First-principles data

| Crystal | Space group | System | observed | Functional | Remark | Result |
|---|---|---|---|---|---|---|
| TlHgNO3Cl2 | P6_3/mmc | - | - | r²SCAN | - | energy of formation -0.67 eV/atom |
| C9H11ClN2O | P-1 | at a pressure of 2 GPa | C9H11ClN2O (P-1) at ambient pressure: volume = 10.41 Å³/atom (293 K, diffraction) | r2SCAN+D3(BJ) | - | volume 8.7 Å³/atom |
| silver gallium sulfide | P-4m2 | - | AgGaS2 (I-42d): Poisson's ratio = 0.37, Debye temperature = 255 K (T -> 0 K) | vdW-DF-cx | - | elastic constant C33 102.9 GPa; elastic constant C44 18.21 GPa; Poisson's ratio (Hill average) 0.386; longitudinal speed of sound in a polycrystal 4.448 km/s; transverse speed of sound in a polycrystal 1.917 km/s; elastic Debye temperature 231.8 K |
| WAlO4 | Cmmm | - | WAlO4 (C2/m): volume = 9.78 Å³/atom (diffraction) | r²SCAN | - | volume 9.9 Å³/atom |
| FeAlPb | I4mm | - | - | RPA@PBEsol | doubtful: it includes the strain energy of another functional's geometry | energy of formation 0.27 eV/atom |
| Mn6Te5S | R3 | - | - | LDA | - | largest spin moment on one atom 4.234 μB |
| MgAl2Se4 | Ima2 | atomic ordering with C2 symmetry | - | PET-OMat-S (machine-learned potential) | - | volume 25.7 Å³/atom |
| TaVCo2 | P2_1/m | - | - | GGA-PBEsol | - | volume 12.8 Å³/atom |
| Sc2CdGeO5 | P3m1 | - | - | rev-vdW-DF2 | - | mean electron mass 0.56 m_e |
| Cu2TlBSe4 | Ama2 | - | - | r²SCAN | - | energy of formation -0.17 eV/atom |
| Hf6NiAs2 | P-62m | - | - | SevenNet-l3i5 (machine-learned potential) | - | volume 18.9 Å³/atom |
| Cs3Cu2I | P4/mmm | on the lattice of Cs3Au2I | - | HSE | - | calculated band gap 0.74 eV |
| Zn4InAlO7 | P6_3/mmc | - | - | MACE-MPA-0 (machine-learned potential) | - | shear modulus (Hill average) 50.16 GPa; Young's modulus (Hill average) 134.8 GPa; elastic constant C11 210.8 GPa; elastic constant C12 114.8 GPa; elastic constant C13 100.2 GPa; elastic constant C33 244.2 GPa |
| W2CoNiSi2 | R-3m | - | - | HSE | - | calculated band gap 0.00 eV |
| Y6Te2S | C2/m | - | - | GGA-PBEsol | doubtful: the cell's symmetry or starting geometry may have kept it from a lower structure | volume 28.9 Å³/atom |
| C14H12Ag2F6N4O4 | P-1 | - | - | LDA | doubtful | mean electron mass 4.30 m_e |